Calculated properties

r2SCAN predicts that Mg3Zr3N (Fd-3m) has a formation enthalpy of -0.51 eV/atom.

HSE06 with spin-orbit coupling where it matters, averaged at 300 K, over all directions gives triclinic Bi3SbO7 (#2) a direction-averaged hole mass from HSE06 of 3.09 m_0.

HSE06 predicts that B2F4 (P21/c) has a computed smallest valence-to-conduction band separation at the same k-point of 6.78 eV.

Boltzmann equation in r²SCAN+U predicts that PtVO3 (P-1) has an off-diagonal share of the phonon thermal conductivity at 300 K (Hubbard-corrected r2SCAN) of 2.93 % and a mean relative phonon linewidth at 300 K (r2SCAN+U) of 2.5 %.

r2SCAN gives L12 TiPd3 (Pm-3m) a mean atomic volume of 14.8 A^3/atom. As measured, it has a volume of 13.94 Å³/atom (diffraction).

r²SCAN+rVV10 predicts that tetragonal Pt7YSi2(118) surface (#139) has a vacuum work function of 5.05 eV.

HSE06+D3 predicts that Zn(N3)2 (P21/c) has a formation enthalpy of 0.44 eV/atom. In experiments on Zn(N3)2 (phase not stated), the formation enthalpy is 50.8 kcal/mol, or 0.315 eV/atom.

PBEsol predicts that tetragonal TaHfN (#129) has a bulk modulus of 239 GPa.

HSE06, on the structure from r²SCAN gives hexagonal V3Sr5O13 (#176) an ion-clamped dielectric constant of 3.13.

HSE06 predicts that hexagonal SnLiP (#186) has a computed bandgap energy of 1.12 eV.

G0W0@r²SCAN predicts that Mo4Ni3 (P6/mmm) has a G0W0 quasiparticle lifetime of electrons 2 eV above the Fermi level of 5.3 fs, a hot-electron inelastic mean free path at 2 eV calculated with G0W0 of 2.4 nm, a hot-electron inelastic mean free path at 5 eV calculated with G0W0 of 1.0 nm, a G0W0 hole lifetime at 2 eV of 4.5 fs and a G0W0 hole inelastic mean free path at 2 eV of 0.9 nm.

r2SCAN gives monoclinic PdSiS3 (#12) a computed bandgap energy of 1.43 eV.

r²SCAN+rVV10 predicts that rhombohedral AuY4Te3 (#166) has a bulk modulus of 66 GPa.

r2SCAN predicts that NaCaTiTaO6 (P21) has a mass density of 5.62 g/cc, an energy relative to the most stable decomposition products of 2 meV/atom and a cohesive energy of 6.46 eV/atom.

PBEsol predicts that Ga4AsP3 (P-43m) (temperature: 300) has a PBEsol phonon thermal conductivity in the c direction at 300 K from the Boltzmann transport equation of 43.75 W/mK.

r²SCAN+U+rVV10 predicts that monoclinic WLuO4 (#13) has a formation enthalpy of -2.97 eV/atom.

r²SCAN+U predicts that orthorhombic SnAlMnO5 (#58) has a maximum on-site magnetic moment of 3.40 μ_B, a magnetisation μ0M of 0.00 T and an E(lowest non-FM order) − E(FM) of -30 meV per magnetic atom.

r2SCAN gives the (105) surface of Y2BC2 (I4/mmm) a vacuum work function of 2.86 eV.

r2SCAN gives orthorhombic VO (#59) a bulk modulus of 187 GPa.

r2SCAN predicts that NiAs-type PdTe has an rms Fermi velocity of 6.35 10⁵ m/s, an a-axis plasma frequency of 5.01 eV, a b-axis plasma energy ħω_p of 5.01 eV and a ħω_p,c of 6.47 eV.

r2SCAN predicts that cubic ZnSe (#225) has a formation enthalpy of -0.53 eV/atom. Experiment gives ZnSe (F-43m) a formation enthalpy of -163.18 kJ/mol.

r²SCAN+rVV10 gives Sn2Te5 (C2/m) a peak separation of the ¹¹⁹Sn quadrupole doublet of 1.18 mm/s.

HSE06 gives trigonal AlGaCu2O4 (#164) a formation enthalpy of -1.80 eV/atom.

r2SCAN gives monoclinic Sc5SbSe5 (#12) a modulus of elasticity in shear of 46 GPa and a Young's modulus of 113 GPa.